Simulation summary

According to PBEsol, the Pd-Ni-Au-In compound PdNiAuIn (Pmmm, No. 47) (-3% biaxial strain parallel to (001), zero out-of-plane strain) has a lowest optical phonon at the zone centre (negative if imaginary) of 104.1 cm⁻¹.
At the r²SCAN+D3(BJ) level, pyrochlore Y2Hf2O7 (Fd-3m) (remark: without LO-TO splitting) shows a highest zone-center phonon of 806 cm-1.
According to PBEsol+DMFT, L10 iron platinum (at 6 GPa) has a largest lasting moment of a d shell in the paramagnet of 2.593 μB and a largest instantaneous moment of a d shell of 2.821 μB.
According to r²SCAN+D3(BJ), the zinc hafnium oxide ZnHfO3 (R3c, No. 161) has a static dielectric constant of 26.3.
At the r²SCAN level, SrZnO2 (P3121) (remark: without LO-TO splitting) shows a highest zone-center phonon of 642 cm-1.
According to r²SCAN, ordered ZrS0.5Se1.5 (Pm, No. 6) (remark: doubtful: it includes the strain energy of another functional's geometry) has a formation energy of -1.64 eV/atom.
At the r²SCAN+D3(BJ) level, Zn2SiGeSe6 (R3) (-0.75% uniaxial strain along [0001]) (remark: without LO-TO splitting) shows a highest zone-center phonon of 360 cm-1.
At the r²SCAN level, Al4P3As (R3m) (-1% biaxial strain in the (0001) plane) shows a strain normal to the (0001) plane of 0.507 %.
According to r²SCAN, As2 In4 P1 Sb1 (P-4m2, No. 115) has a lattice constant a of 4.367 Å, a lattice constant c of 12.32 Å, a density of 5.385 g/cm³ and a mean distance to the nearest neighbour of 2.650 Å.
At the vdW-DF level, the lithium bismuth titanium oxide LiBiTi2O6 (Pmm2, No. 25) (remark: doubtful) shows a hole mass (harmonic mean over directions) of 1.775 m_e.
At the PBEsol level, SiO2 (C2) (-2.4% biaxial strain in the (010) plane, other dimensions held) shows an energy relative to the unstrained cell of 4.301 meV/atom and a mean in-plane stress, positive in tension of -1.817 GPa.
According to r²SCAN, ordered Sn0.5Ge1.5C (P3m1, No. 156) ((0001) biaxial strain, ε = +1.6%) has a density of states within about 0.2 eV of the Fermi level of 0.106 states/eV per atom, an energy relative to the unstrained cell of 6.106 meV/atom and a mean in-plane stress, positive in tension of 3.588 GPa.
At the r²SCAN+D3(BJ) level, B2 K1 Nb1 O6 (R-3, No. 148) (remark: doubtful) shows a hole mass (harmonic mean over directions) of 3.547 m_e.
According to mBEEF, CsCl-type PdIn (-1.6% [110] uniaxial strain) has a volume of 17.2 Å³/atom.
According to RPA@r²SCAN, the Ti-Cd compound Ti2Cd (I4/mmm, No. 139) has a formation energy of -0.09 eV/atom.
Experiment gives SrSiO3 (C2/c) at ambient pressure a volume of 14.92 Å³/atom (293 K, diffraction). At the PBEsol level, strontium metasilicate (SrSiO3) (Pm-3m, No. 221) (at 5 GPa) shows a volume of 9.5 Å³/atom.
At the r²SCAN level, Li2PbSnCl6 (R3) shows a density of 3.700 g/cm³, a mean distance to the nearest neighbour of 2.539 Å, a lattice constant a of 6.949 Å, a lattice constant c of 17.78 Å and a mean distance from the Li site to its 6 nearest neighbours of 2.580 Å.
At the AM05 level, the indium gallium aluminum antimonide In2GaAl2Sb5 (R3m, No. 160) (at 2 GPa) shows a volume of 30.3 Å³/atom.
At the r²SCAN level, Ba4 H1 I1 N2 (R-3m, No. 166) (uniaxial [0001] strain of +2.25%, laterally clamped) shows an energy relative to the unstrained cell of 2.622 meV/atom and a uniaxial stress, positive in tension of 1.327 GPa.
At the MACE-MPA-0 (machine-learned potential) level, the gallium aluminum nitride GaAl2N3 (Imm2, No. 44) (+0.75% [001] uniaxial strain) shows an energy relative to the unstrained cell of 0.321 meV/atom and a uniaxial stress, positive in tension of 1.255 GPa.
At the HSE06 level, the Zr-Hf-Ag compound ZrHfAg (P4/nmm, No. 129) shows a lowest optical phonon at the zone centre (negative if imaginary) of 67.48 cm⁻¹.
At the PET-OMat-S (machine-learned potential) level, C1 Ge3 Nb1 Si3 (R3m, No. 160) shows a lowest optical phonon at the zone centre (negative if imaginary) of 51.45 cm⁻¹.
According to PET-OMat-S (machine-learned potential), the lanthanum silver aluminum silicide LaAgAlSi2 (I4mm, No. 107) has a shear modulus (Hill average) of 26.37 GPa, a Young's modulus (Hill average) of 71.36 GPa, an elastic constant C11 of 104.1 GPa, an elastic constant C12 of 72.28 GPa, an elastic constant C13 of 64.10 GPa and an elastic constant C33 of 120.1 GPa.
At the RPA@r²SCAN level, the Ru-Rh compound RuRh3 (P4/mmm, No. 123) shows a formation energy of 0.02 eV/atom.